Simulation summary

F4 Ge1 Sn1 (P21) by optB86b-vdW => mean atomic volume 16.4 Å3/atom
Ca4 Mg1 Tl5 (P4/mmm) by r2SCAN => mean atomic volume 27.6 Å3/atom
delta-AuSn by r2SCAN => mean atomic volume 23.0 Å3/atom; vs measured: volume 22.35 Å³/atom (diffraction)
Er1 O6 Sc3 (Pc), no spin by r2SCAN => mean atomic volume 12.2 Å3/atom
K3GaO3 (C2/m) by r2SCAN => mean atomic volume 17.7 Å3/atom
Mg1 N4 Ti3 (Pm-3m) by r2SCAN => mean atomic volume 9.5 Å3/atom
Al1 Li1 Mg1 Se3 (Cm) by HSE06 => mean atomic volume 24.2 Å3/atom
N1 Ta1 (I41md) by r2SCAN => mean atomic volume 10.8 Å3/atom; vs measured: N1 Ta1 (P6/mmm): volume 11.28 Å³/atom (diffraction)
Ca1 Ge1 Mg4 Pb2 (R-3m) by r2SCAN => mean atomic volume 26.8 Å3/atom
Cl6 Ge1 Mn1 Rb2 (Amm2) by r2SCAN+rVV10 => mean atomic volume 26.8 Å3/atom
Li4 Mg1 S2 Se1 (R-3m) by HSE06 => mean atomic volume 16.4 Å3/atom
C1 K1 N1 O1 (R3m) by r2SCAN => mean atomic volume 19.8 Å3/atom